Calculated properties

| Compound | Symmetry | Case | Method | Remark | Calculated E_gap [eV] | experimental value |
|---|---|---|---|---|---|---|
| Al2PAs | R3m | +2% biaxial strain in the (0001) plane | DFT (LDA) | - | 1.4 | - |
| scandium aluminate | Cm, no. 8 | uniaxially strained by -1.2% along [001] | DFT-PBEsol | - | 3.9 | - |
| BaBiO2Br | I4mm, no. 107 | uniaxially strained by +2% along [110] | GLLB-SC | - | 3.7 | - |
| B1 silicon carbide | - | - | DFT (r2SCAN) | - | 0.0 | SiC (4H, P63mc): band gap 3.2 eV (298 K) |
| Ni3Cu3In2 | R-3m, no. 166 | - | DFT-PBEsol | - | 0.0 | - |
| K3BiCl6 | Fm-3m, no. 225 | - | DFT-PBEsol | - | 3.9 | - |
| cubic LaAlO3 | Pm-3m | +2% biaxial strain in the (001) plane | hybrid DFT (HSE06) | - | 4.5 | unstrained LaAlO3 (perovskite): band gap 5.6 eV (d-state bandgap) |
| ScBN2 | Pmma | on the lattice of AlBN2 | rVV10 | - | 0.0 | - |
| SnZrSe4 | I-4, no. 82 | - | HSE06@PBE | - | 1.9 | - |
| Fe | P4132 | - | DFT (r2SCAN) | - | 0.0 | Fe (phase not stated): band gap 0 eV (a metal, no gap) |
| YGa2AlN4 | Pm | +1.6% biaxial strain in the (001) plane, other dimensions held | DFT-PBEsol | - | 1.2 | - |
| AgCu2Sn | Pmn21 | +1% biaxial strain in the (001) plane | LAK | - | 0.0 | - |
| InGa3TeSe3 | P3m1, no. 156 | uniaxial strain ∥ [11-20]: +3%, transverse dimensions constant | B3LYP | doubtful: the step to a band edge, which was taken from another method's bands, may not hold here | 0.5 | - |
| B4 magnesium oxide | - | uniaxially strained by +0.8% along [0001] | HSE06@PBE | - | 5.1 | unstrained MgO (rocksalt, Fm-3m): band gap 7.77 eV (300 K) |
| InGaN2 | Pmn21, no. 31 | - | PBEsol0 | - | 2.0 | In0.5Ga0.5N (alloy, wurtzite, P63mc): band gap 1.75 eV (film, 295 K, optical absorption) |
| wurtzite indium antimonide | - | +1% (11-20) biaxial strain, out-of-plane dimension fixed | DFT (r2SCAN) | - | 0.0 | unstrained InSb (sphalerite, F-43m): band gap 0.18 eV (at Γ) |